Simulation summary

FeSc$_{3}$N (#221)
functional: GGA-PBEsol
V/N: 16.1 Å^3/atom

BaMg$_{2}$Sb$_{2}$ (#139)
functional: MACE-MPA-0 (machine-learned potential)
V/N: 31.5 Å^3/atom
experiment: BaMg2Sb2 (P-3m1): volume = 31.92 Å³/atom (diffraction)

CaMg$_{2}$PAs (#156)
functional: DFT-LDA
V/N: 21.3 Å^3/atom

AgGaGeSe4 (I-4), +1.2% uniaxial strain along [100]
functional: HSE06 hybrid DFT
V/N: 25.9 Å^3/atom

Al$_{3}$B$_{2}$As$_{5}$ (#44)
functional: PET-MAD-S 1.6+D3(BJ) (machine-learned potential)
V/N: 18.7 Å^3/atom

Cs$_{2}$Pt$_{3}$Se$_{4}$ (#69)
functional: r2SCAN meta-GGA
V/N: 30.0 Å^3/atom

Sn5STe4 (C2/m)
functional: optB88-vdW
V/N: 32.4 Å^3/atom

ordered Si$_{0.5}$Sn$_{0.25}$Ge$_{0.25}$ (#42)
functional: GGA-PBEsol
V/N: 25.3 Å^3/atom

PbCl$_{2}$ (#11), (100) in-plane biaxial strain of +1.5%
functional: vdW-DF2
V/N: 32.5 Å^3/atom
experiment: unstrained PbCl2 (Pnma): volume = 25.91 Å³/atom (diffraction)

La$_{3}$RuSb (#221)
functional: HISS
V/N: 31.8 Å^3/atom

GaAlSe$_{3}$ (#9)
functional: HSE06 hybrid DFT
V/N: 25.6 Å^3/atom

FeAlF$_{5}$ (#71)
functional: GGA-PBEsol
V/N: 11.8 Å^3/atom
experiment: volume = 11.71 Å³/atom (diffraction)

BeGeN2 (I-42d), +2.4% biaxial strain in the (001) plane
functional: TM
V/N: 9.4 Å^3/atom

Be$_{4}$CdSSe$_{4}$ (#44)
functional: vdW-DF2
V/N: 19.9 Å^3/atom

Zr$_{4}$TiCu (#123)
functional: GGA-PBEsol
V/N: 19.5 Å^3/atom

ordered Al$_{2}$Se$_{1.5}$S$_{1.5}$ (#8), +0.5% uniaxial strain parallel to [001]
functional: PET-OMAD-S+D3(BJ) (machine-learned potential)
V/N: 20.0 Å^3/atom